{"compound": "tetragonal YBiV2O8", "space_group": "No. 119", "method": "DFT (r2SCAN)", "volume [Å³ per atom]": 13.8}
{"compound": "Ho3ScO6", "space_group": "R-3", "method": "DFT (r2SCAN)", "volume [Å³ per atom]": 13.8}
{"compound": "cubic NaBa4Sb3O12", "space_group": "No. 229", "method": "DFT (r2SCAN)", "volume [Å³ per atom]": 14.3, "measured": "volume 14.18 Å³/atom (298 K, diffraction)"}
{"compound": "tetragonal BaHo2PdO5", "space_group": "No. 127", "method": "DFT (r2SCAN)", "volume [Å³ per atom]": 13.6, "measured": "volume 13.84 Å³/atom (diffraction)"}
{"compound": "tetragonal ZnAl2Se4", "space_group": "No. 82", "method": "DFT (r2SCAN)", "volume [Å³ per atom]": 24.2, "measured": "volume 23.58 Å³/atom (diffraction)"}
{"compound": "orthorhombic InO(OH)", "space_group": "No. 31", "method": "DFT (r2SCAN)", "volume [Å³ per atom]": 10.0, "measured": "volume 9.80 Å³/atom (diffraction)"}
{"compound": "layered LiCoO2", "space_group": "No. 166", "method": "r²SCAN+U", "volume [Å³ per atom]": 8.0, "measured": "volume 8.04 Å³/atom (298 K, diffraction)"}
{"compound": "tetragonal Ba3AlO5", "space_group": "No. 140", "method": "DFT (r2SCAN)", "volume [Å³ per atom]": 16.9}
{"compound": "tetragonal Pb9TiO11", "space_group": "No. 75", "method": "r²SCAN+rVV10", "volume [Å³ per atom]": 18.1}
{"compound": "monoclinic CaV4O6", "space_group": "No. 11", "method": "r²SCAN+U", "volume [Å³ per atom]": 10.5}
{"compound": "tetragonal Cu2MnF8", "space_group": "No. 121", "method": "r²SCAN+U", "volume [Å³ per atom]": 10.4}
{"compound": "1T-CoTe2", "method": "r²SCAN+rVV10", "volume [Å³ per atom]": 22.5, "measured": "CoTe2 (Pnnm): volume 21.60 Å³/atom (diffraction)"}
{"compound": "CdGa4Sb4S", "space_group": "R3m", "method": "r²SCAN+rVV10", "volume [Å³ per atom]": 27.8}
{"compound": "rhombohedral Ag3PO4", "space_group": "No. 161", "method": "DFT (r2SCAN)", "volume [Å³ per atom]": 13.7, "measured": "Ag3PO4 (P-43n): volume 13.68 Å³/atom (diffraction)"}
{"compound": "monoclinic Ca2B2O5", "space_group": "No. 14", "method": "DFT (r2SCAN)", "volume [Å³ per atom]": 12.0, "measured": "volume 11.98 Å³/atom (diffraction)"}
{"compound": "hexagonal Zr6RuTe2", "space_group": "No. 189", "method": "DFT (r2SCAN)", "volume [Å³ per atom]": 21.7}
{"compound": "rhombohedral ZnMnF6", "space_group": "No. 148", "method": "r²SCAN+U", "volume [Å³ per atom]": 11.7}
{"compound": "glaserite-type K3Na(SeO4)2", "space_group": "No. 164", "method": "DFT (r2SCAN)", "volume [Å³ per atom]": 15.8, "measured": "volume 16.29 Å³/atom (diffraction)"}
{"compound": "DyMnO3", "space_group": "Pnma", "method": "r²SCAN+U", "volume [Å³ per atom]": 11.3, "measured": "volume 11.38 Å³/atom (diffraction)"}
{"compound": "trigonal Sn2Sb2Se5", "space_group": "No. 164", "method": "r²SCAN+rVV10", "volume [Å³ per atom]": 27.0}
{"compound": "trigonal SrCa2S3", "space_group": "No. 164", "method": "DFT (r2SCAN)", "volume [Å³ per atom]": 24.6}
{"compound": "monoclinic NbS2Br2", "space_group": "No. 12", "method": "r²SCAN+rVV10", "volume [Å³ per atom]": 24.3}
{"compound": "monoclinic Cu2B2Se3S", "space_group": "No. 5", "method": "DFT (r2SCAN)", "volume [Å³ per atom]": 16.1}
{"compound": "cubic CaCu3Ga2Sb2O12", "space_group": "No. 201", "method": "DFT (r2SCAN)", "volume [Å³ per atom]": 10.4}